DFT results

With WC, we obtain for an atomically thin sheet of InTe a theoretical electronic band gap of 1.7 eV.

With AM05, we obtain for monoclinic NbTaLi2O6 (C2) (-1.5% biaxial strain in the (001) plane) a theoretical electronic band gap of 3.7 eV.

Calculations on orthorhombic AlB2N3 (Fmm2) with PBE0@PBE yield a theoretical electronic band gap of 4.8 eV.

Calculations on tetragonal ZrTiBa2O6 (P4/mmm) with hybrid DFT (HSE06) yield a theoretical electronic band gap of 3.7 eV. In experiments on ZrTiBa2O6 (alloy, Pm-3m), the band gap is 3.3 eV (diffuse reflectance).